First-principles data

tetragonal Nb2CrB2 (P4/mbm)
functional: PBE
net magnetic moment μ: 0.0 μB/atom

orthorhombic ordered CsSnCl1.5Br1.5 (Pmm2), (001)-plane biaxial strain: +2.4%
functional: WC
calculated electronic band gap: 1.0 eV
lab value: unstrained CsSnCl1.5Br1.5 (alloy, Pm-3m): band gap 2.26 eV (diffuse reflectance)

monoclinic HfTaTe4 (P2/m)
functional: rev-vdW-DF2
density: 8.578 g/cc
average nearest-neighbor distance ⟨d_NN⟩: 2.827 angstrom
unit-cell parameter a: 6.575 angstrom
lattice constant b: 3.795 angstrom
unit-cell parameter c: 6.749 angstrom
lattice parameter β (conventional cell): 90.12 deg

RuNi3 (Pmmn), +2.25% shear strain between [001] and [100]
functional: LDA
calculated electronic band gap: 0.0 eV

palmierite-type Ba3Nb2O8, under uniaxial strain of +1.5% in the [1-100] direction
functional: r2SCAN
total energy per atom referenced to zero strain: 0.685 meV/atom
stress along the uniaxial loading direction (positive for tension): 1.014 GPa

monoclinic Ag3Cu3Sn2 (Pm), (001)-plane biaxial strain: -1.5%
functional: MACE-MPA-0 (machine-learned potential)
total energy per atom referenced to zero strain: 2.547 meV/atom
average in-plane stress (tensile positive): -1.592 GPa

B2Nb2SO7 (Cm), -3% biaxial strain in the (010) plane
functional: PBE
mean atomic volume: 10 Å³ per atom

trigonal Y2SbTe2S (P-3m1)
functional: SevenNet-0 (machine-learned potential)
remark: doubtful: it relaxed to a cell whose proportions differ from the given one's by over 8%
mean atomic volume: 28 Å³ per atom

orthorhombic ordered PbHf0.5Ti0.5O3 (Amm2)
functional: PBEsol
formation enthalpy: -2.5 eV atom⁻¹

AuCuSn2 (P-3m1), -3% uniaxial strain along [0001]
functional: optB88-vdW
N(E) within ~0.2 eV of E_F: 0.341 states/eV per atom
average Fermi velocity: 11.18 10⁵ m/s
stress along the uniaxial loading direction (positive for tension): -3.698 GPa

cubic Rb2MnF6
functional: PET-OMat-S+D3(BJ) (machine-learned potential)
mean atomic volume: 18 Å³ per atom
lab value: volume 16.64 Å³/atom (diffraction)

monoclinic ordered NbAs0.25P0.75 (C2), under uniaxial strain of +1% in the [010] direction
functional: PET-OMAD-S (machine-learned potential)
mean atomic volume: 16 Å³ per atom

Hf3ZrTiN5 (Imm2), +2.25% shear strain between [010] and [100]
functional: PET-OMAD-S (machine-learned potential)
total energy per atom referenced to zero strain: 1.793 meV/atom
shear stress: 2.328 GPa

AuGaO3 (C2/c)
functional: SevenNet-l3i5 (machine-learned potential)
lowest zone-center optical phonon frequency (negative if imaginary): 46.93 cm⁻¹

cubic Fe (Fm-3m)
functional: PBE
remark: doubtful
C44: 250.8 GPa
Poisson's ratio (Voigt–Reuss–Hill average): 0.243
longitudinal acoustic velocity (polycrystalline average): 7.612 km/s
aggregate shear-wave velocity V_S: 4.434 km/s
Debye characteristic temperature from elastic data: 673.9 K
lab value: Fe (Im-3m): longitudinal speed of sound 5.952 km/s, transverse speed of sound 3.23 km/s (polycrystal, 293 K); Fe (phase not stated): Debye temperature 467 K (calorimetric, approximate high-temperature limit); Fe (α, Im-3m): Poisson's ratio 0.28 (293 K)

orthorhombic TaNb2P3 (Immm)
functional: PBEsol
N(E) within ~0.2 eV of E_F: 0.680 states/eV per atom